Calculated properties

Q: What does r²SCAN give for ordered W0.25Mo0.75N (P63mc) (-1% biaxial strain in the (0001) plane)?
A: The electronic density of states near the Fermi level (within about 0.4 eV) is 0.375 states/eV per atom, the E_strained − E_unstrained is 3.849 meV atom⁻¹ and the direction-averaged in-plane stress σip (positive for tension) is -6.377 GPa.

Task: estimate the GFN1-xTB (tight binding) result for ordered InAs0.5P0.5 (P-4m2) (-1% uniaxial strain along [001]).
Answer: E_strained − E_unstrained 0.305 meV atom⁻¹ and tension-positive uniaxial stress -0.354 GPa

Q: What does BLYP give for BaCuAs (P63/mmc) (at 1 GPa)?
A: The computed E_gap is 0.00 eV.

Q: What does GGA-PBE give for In3AlO6 (R3) (-1.2% biaxial strain in the (10-10) plane)?
A: The conduction-band effective mass is 0.20 mₑ.

Q: What does DFT-LDA give for rock-salt PbTe (Fm-3m) (+1.2% uniaxial strain along [001])?
A: The lowest zone-centre optic mode frequency (negative when imaginary) is 29.08 cm⁻¹.

Q: What does GGA-PBEsol give for MnCo7 (P4/mmm) (+1.5% uniaxial strain along [100])?
A: The unit cell dimension c is 6.874 Å, the theoretical density is 9.375 g/cm3, the nearest-neighbor distance averaged over all atoms is 2.428 Å, the shortest Mn–X distance (X in the first shell) is 2.434 Å, the first-shell Mn bond distance (max.) is 2.459 Å and the average Poisson strain is -0.473 %.

Task: estimate the r²SCAN result for ordered W0.5Mo0.5 (Cmmm).
Answer: volume per atom 15.8 Å^3/atom

Task: estimate the MACE-MPA-0 (machine-learned potential) result for Na2HgGeO4 (Pmm2).
Answer: volume per atom 12.5 Å^3/atom

Q: What does GGA-PBEsol give for PbMgSe2 (R-3m)?
A: The elastic constant C33 is 96.78 GPa, the elastic constant C44 is 39.90 GPa, the νH is 0.279, the longitudinal sound velocity vl (polycrystalline) is 3.882 km s⁻¹, the transverse wave speed cT in a polycrystalline solid is 2.149 km s⁻¹ and the ΘD (elastic) is 246.0 K.

Task: estimate the r²SCAN result for Li2Sr6SbAsO12 (R-3) (+1.6% biaxial strain in the (11-20) plane).
Answer: E_strained − E_unstrained 4.160 meV atom⁻¹ and direction-averaged in-plane stress σip (positive for tension) 2.963 GPa

Q: What does GGA-PBE give for a sheet of InGaSe3 (+2% uniaxial strain in its plane, at right angles to a shortest lattice vector, other dimensions held)?
A: The nearest-neighbor distance averaged over all atoms is 2.529 Å, the vertical height h between the lowest and highest atoms is 6.494 Å, the shortest Ga–X distance (X in the first shell) is 2.362 Å and the first-shell Ga bond distance (max.) is 2.574 Å.

Q: What does PET-OMAD-S (machine-learned potential) give for ordered Ga0.5Al0.5N (P3m1) (-2.4% biaxial strain in the (0001) plane, other dimensions held)?
A: The lowest zone-centre optic mode frequency (negative when imaginary) is 168.4 cm⁻¹.

Q: What does GGA-PBE give for Ta2Ag (P-3m1)?
A: The ΔEf is 0.39 eV atom⁻¹.

Task: estimate the GGA-PBE result for LiGaAsCl (I212121) (at 3 GPa).
Answer: lowest zone-centre optic mode frequency (negative when imaginary) 74.93 cm⁻¹

Task: estimate the GGA-PBEsol result for ZrGeO4 (I-4m2).
Answer: ΔEf -2.53 eV atom⁻¹

When PbFCl (P4/nmm) is measured, the volume is 20.31 Å³/atom (diffraction).
Task: estimate the GGA-PBE result for matlockite PbFCl (P4/nmm).
Answer: volume per atom 21.0 Å^3/atom

Task: estimate the GGA-PBE result for RbAuSe (Cmcm) (+3% shear strain between [001] and [010]) (remark: without LO-TO splitting).
Answer: top zone-centre optical mode 222 cm⁻¹

Task: estimate the rev-vdW-DF2 result for WTiSe2Te2 (P3m1).
Answer: ΔEf -0.54 eV atom⁻¹

Q: What does PBE+D3(BJ) give for ordered In0.75Ga0.25Se (P3m1) (-1% uniaxial strain along [1-100])?
A: The cell parameter a is 3.937 Å, the unit cell dimension c is 16.63 Å, the theoretical density is 5.398 g/cm3, the nearest-neighbor distance averaged over all atoms is 2.610 Å, the shortest Ga–X distance (X in the first shell) is 2.528 Å and the first-shell Ga bond distance (max.) is 2.626 Å.

Q: What does r²SCAN give for Li3OCl (Pm-3m) (remark: without LO-TO splitting)?
A: The top zone-centre optical mode is 579 cm⁻¹.

Task: estimate the PBE+D3(BJ) result for HfPd2Te4Se2 (P3m1).
Answer: ΔEf -0.46 eV atom⁻¹

Q: What does MACE-MPA-0 (machine-learned potential) give for Na2TiO3 (Immm)?
A: The G_Hill is 77.30 GPa, the aggregate Young's modulus Y (VRH) is 188.8 GPa, the νH is 0.221, the longitudinal sound velocity vl (polycrystalline) is 7.774 km s⁻¹, the transverse wave speed cT in a polycrystalline solid is 4.652 km s⁻¹ and the ΘD (elastic) is 689.3 K.

Q: What does PET-OMat-S (machine-learned potential) give for Ca2PbHfO6 (I4/m)?
A: The lowest zone-centre optic mode frequency (negative when imaginary) is -180.3 cm⁻¹.

Q: What does PBE+D3(BJ) give for InGaNAs (R3m)?
A: The electronic density of states near the Fermi level (within about 0.2 eV) is 0.102 states/eV per atom.

Task: estimate the MACE-MPA-0 (machine-learned potential) result for ordered Ca0.5Sr0.5TiO3 (Pmm2).
Answer: volume per atom 12.2 Å^3/atom

Experiment gives MgO (Fm-3m) a volume of 9.35 Å³/atom (300 K, diffraction).
Task: estimate the LAK result for MgO.
Answer: volume per atom 9.3 Å^3/atom

Task: estimate the GGA-PBE result for HfCoNiSi2 (I-4m2) (+1.2% shear strain between [001] and [110]).
Answer: magnetic moment per atom 0.15 μB/atom

Q: What does GGA-PBE give for W2Nb2Se7Te (Pm) (+1.5% biaxial strain in the (001) plane)?
A: The electronic density of states near the Fermi level (within about 0.4 eV) is 0.453 states/eV per atom.

Q: What does GGA-PBEsol give for MnFe3 (P2/m)?
A: The cell parameter a is 2.389 Å, the b-axis length is 3.942 Å, the unit cell dimension c is 4.625 Å, the theoretical density is 8.610 g/cm3, the nearest-neighbor distance averaged over all atoms is 2.389 Å and the ∠(a, c) of the conventional cell is 99.92 deg.

Q: What does PET-MAD-S 1.6 (machine-learned potential) give for CaHgF3 (R3c) (remark: without LO-TO splitting)?
A: The top zone-centre optical mode is 416 cm⁻¹.

Q: What does GGA-PBE give for PdAuAgBi (R-3m)?
A: The cell parameter a is 4.806 Å, the unit cell dimension c is 23.76 Å, the theoretical density is 13.01 g/cm3, the nearest-neighbor distance averaged over all atoms is 2.934 Å, the shortest Bi–X distance (X in the first shell) is 2.938 Å and the first-shell Bi bond distance (max.) is 2.967 Å.

In experiments on CdSe (P63mc), the volume is 28.05 Å³/atom (diffraction).
Q: What does GGA-PBEsol give for CdSe (P63/mmc)?
A: The volume per atom is 22.6 Å^3/atom.